DFT results

Q: What does DFT (LDA) give for ScGa2PO7 (space group Cm, #8) (uniaxial [010] strain of -1.5%)?
A: The average electron effective mass is 0.47 m_0.

Task: estimate the DFT-PBE result for TaVCo4 (space group F-43m, #216) (in the TaNbCo4 lattice).
Answer: electronic DOS in a window of about ±0.2 eV centered on the Fermi energy 1.754 states/eV per atom and spin polarization P close to the Fermi level -10.33 %

Q: What does CHGNet 0.3.0 (machine-learned potential) give for Al2NP (space group R3m) (+1.5% biaxial strain in the (0001) plane, other dimensions held) (remark: doubtful: it relaxed to a cell whose proportions differ from the given one's by over 8%)?
A: The energy difference ΔE with respect to the unstrained lattice is 4.007 meV per atom and the average in-plane stress (tensile positive) is 2.670 GPa.

Q: What does DFT-r2SCAN give for Fe3CoMn3 (space group Cm, #8) ((100) biaxial strain, ε = -1%) (remark: doubtful)?
A: The V/N is 10 Å³/atom.

Task: estimate the PW91 result for HfNbN2 (space group Pmmn).
Answer: electronic DOS in a window of about ±0.4 eV centered on the Fermi energy 0.340 states/eV per atom

Task: estimate the DFT-PBEsol result for SrZrPd4Ga4 (space group P4mm, #99) ((001) biaxial strain, ε = -4.5%).
Answer: calculated bandgap energy 0.0 eV

Q: What does DFT-PBEsol give for Ba3ZrTi2O9 (space group Cmm2, #35)?
A: The E_f is -3.3 eV per atom.

Task: estimate the DFT-PBEsol result for Fe5Co3 (space group Im-3m, #229) ((111) biaxial strain, ε = -1.5%).
Answer: electronic DOS in a window of about ±0.2 eV centered on the Fermi energy 0.520 states/eV per atom, spin polarization P close to the Fermi level -35.32 %, largest on-site spin moment 2.635 μ_B, energy difference ΔE with respect to the unstrained lattice 7.677 meV per atom and average in-plane stress (tensile positive) -7.326 GPa

Q: What does DFT-PBEsol give for BaSrZr2O6 (space group Pmm2, #25) (remark: doubtful: it includes the strain energy of another functional's geometry)?
A: The E_f is -3.4 eV per atom.

Task: estimate the PBE+D3(BJ) result for chromium(II) iodide (space group P21, #4) ((010) biaxial strain, ε = +4.5%).
Answer: largest on-site spin moment 3.650 μ_B, energy difference ΔE with respect to the unstrained lattice 19.09 meV per atom and average in-plane stress (tensile positive) 2.079 GPa
Experimentally, unstrained CrI2 (Cmc21) has an ordered moment of 2.95 μB (for Cr, 8 K, time-of-flight neutron powder diffraction).

Task: estimate the DFT-PBE result for Sc3Ru2CoGe3 (space group Amm2, #38).
Answer: calculated lowest unoccupied minus highest occupied band energy on the Brillouin-zone sampling grid (can exceed the band gap, 0 if smaller than 0.1 eV) 0.00 eV

Task: estimate the DFT (LDA) result for Hf3Nb5N8 (space group Fmm2) (remark: doubtful: it includes the strain energy of another functional's geometry).
Answer: E_f -1.8 eV per atom

Q: What does WC give for Fe7CoPtNi5 (space group P4mm)?
A: The magnetic moment per atom is 1.6 μ_B/atom.

Task: estimate the DFT-r2SCAN result for PtCuAl2 (space group P21, #4) (+3.6% shear deformation between [100] and [010]).
Answer: electronic DOS in a window of about ±0.2 eV centered on the Fermi energy 0.237 states/eV per atom

Task: estimate the MACE-MPA-0 (machine-learned potential) result for MgPbSSe (space group P3m1, #156) (remark: without LO-TO splitting).
Answer: highest Γ-point phonon frequency 301 cm^-1

Task: estimate the LAK result for GaAl3N4 (space group P3m1, #156) (uniaxial [0001] strain of +0.8%).
Answer: energy difference ΔE with respect to the unstrained lattice 0.771 meV per atom and longitudinal stress in uniaxial tension (+) or compression (−) 3.115 GPa

Q: What does PET-OMat-S (machine-learned potential) give for Fe3Co2O5 (space group R-3m, #166) (remark: doubtful: it relaxed to a cell whose proportions differ from the given one's by over 8%; without LO-TO splitting)?
A: The highest Γ-point phonon frequency is 523 cm^-1.

Task: estimate the DFT-PBE result for fcc copper.
Answer: compression modulus 135 GPa
As measured, it has a bulk modulus of 139 GPa (extrapolated to 0 K).

Task: estimate the HSE06@PBE result for lead sesquioxide (space group P21/c, #14).
Answer: calculated direct band gap 2.115 eV

Task: estimate the DFT-PBEsol result for zirconium monosulfide (space group P4/nmm, #129) ((100) biaxial strain, ε = -1%).
Answer: V/N 17 Å³/atom
Experiment gives unstrained ZrS (P4/nmm) a volume of 19.88 Å³/atom (diffraction).

Task: estimate the DFT-PBEsol result for SnSiC2 (space group P3m1) (-2.4% biaxial strain in the (0001) plane).
Answer: average electron effective mass 0.46 m_0

Task: estimate the DFT-PBE result for Ni3AgCu2Bi2 (space group Pmm2, #25) (uniaxial [010] strain of -1.6%).
Answer: V/N 16 Å³/atom

Q: What does EAM (force field) give for TiW (space group Pm-3m) (-1% biaxial strain in the (001) plane)?
A: The V/N is 16 Å³/atom.

Task: estimate the PW91 result for palladium monosilicide (space group P213, #198).
Answer: electronic DOS in a window of about ±0.2 eV centered on the Fermi energy 0.321 states/eV per atom